DFT results

Compound & Symmetry & Functional & Volume per atom [Å³ per atom] & experimental value \\
\hline
N$_{4}$ThY$_{3}$ & Pm$\bar{3}$m & PET-MAD-S 1.6 (machine-learned potential) & 15.4 & - \\
MnP-type NiSi & Pnma & GGA-PBE & 12.2 & volume 12.15 Å³/atom (diffraction) \\
CoOs$_{5}$ & R32 & GGA-PBEsol & 13.3 & - \\
CsPt$_{3}$RbS$_{4}$ & Fmm2 & GGA-PBE & 28.3 & - \\
C$_{3}$CdMg$_{2}$N$_{6}$ & C2/m & GGA-PBEsol & 11.5 & - \\
Zn2PI & R3m & PET-MAD-S 1.6 (machine-learned potential) & 25.8 & - \\
CoRuSi$_{3}$WZr$_{3}$ & Pm & MACE-MPA-0 (machine-learned potential) & 15.9 & - \\
Ca$_{2}$IP & R$\bar{3}$m & r²SCAN & 29.8 & volume 29.75 Å³/atom (diffraction) \\
hcp Li & P6$_{3}$/mmc & GGA-PBE & 20.1 & volume 21.34 Å³/atom (78 K, diffraction) \\
Zr2S3O & Pmc21 & r²SCAN & 16.0 & - \\
Al$_{2}$InN$_{4}$Sc & P2/m & SevenNet-0 (machine-learned potential) & 10.3 & - \\
Co$_{3}$Ge$_{5}$Ni$_{5}$Si$_{3}$ & Pm & GGA-PBE & 13.0 & - \\
BaO$_{6}$SrTiZr & Pmmm & GGA-PBEsol & 13.2 & - \\
β-MoNi$_{4}$ & - & MACE-MPA-0 (machine-learned potential) & 11.8 & volume 11.66 Å³/atom (diffraction) \\
OSn & Pmn2$_{1}$ & PET-MAD-S 1.6+D3(BJ) (machine-learned potential) & 19.3 & OSn (P4/nmm): volume 17.46 Å³/atom (diffraction) \\
Cd$_{2}$HgSeTe$_{2}$ & P3m1 & PET-OMAD-S (machine-learned potential) & 32.3 & - \\
Y2Ga2AlInN6 & P1 & LDA & 13.3 & - \\
Li$_{2}$Na$_{2}$NbO$_{12}$Ta$_{3}$ & R3 & r2SCAN+D3(BJ) & 11.2 & - \\
CdI2-type I$_{2}$Mg & - & PET-MAD-S 1.6+D3(BJ) (machine-learned potential) & 33.8 & volume 34.18 Å³/atom (150 K, diffraction) \\
Mg$_{2}$O$_{6}$SnZr & I4/m & r²SCAN & 12.1 & - \\
BiSbSTe2 & R3m & MACE-MPA-0+D3(BJ) (machine-learned potential) & 29.6 & - \\
Mg4Se3S & Pm-3m & GGA-PBE & 20.2 & - \\
LaLuO$_{3}$ & P3m1 & MACE-MPA-0 (machine-learned potential) & 14.7 & - \\
Mg3Zn2Cd3S8 & Pm & PET-OMAD-S+D3(BJ) (machine-learned potential) & 21.8 & - \\
Au$_{4}$F$_{3}$N$_{3}$ & C2 & GGA-PBE & 15.5 & - \\
chalcopyrite CuGaSe$_{2}$ & - & GGA-PBEsol & 21.5 & volume 21.76 Å³/atom (293 K, diffraction) \\
O$_{5}$Ta$_{2}$ & Cmmm & MACE-MPA-0 (machine-learned potential) & 14.2 & O5Ta2 (Pmmm): volume 12.73 Å³/atom (diffraction) \\
Au$_{2}$LaSi$_{2}$ & I4/mmm & SevenNet-0 (machine-learned potential) & 19.9 & volume 19.15 Å³/atom (diffraction) \\
Ba$_{3}$NbO$_{9}$SrTa & P3m1 & PW91 & 16.0 & - \\
hcp Fe & - & PET-OMAD-S (machine-learned potential) & 9.8 & Fe (Im-3m): volume 11.78 Å³/atom (298 K, diffraction) \\
Cs$_{4}$F$_{12}$PbSn$_{3}$ & Im$\bar{3}$m & GGA-PBEsol & 21.2 & - \\
Ca$_{2}$ClN & P$\bar{3}$m1 & PET-MAD-S 1.6+D3(BJ) (machine-learned potential) & 18.7 & - \\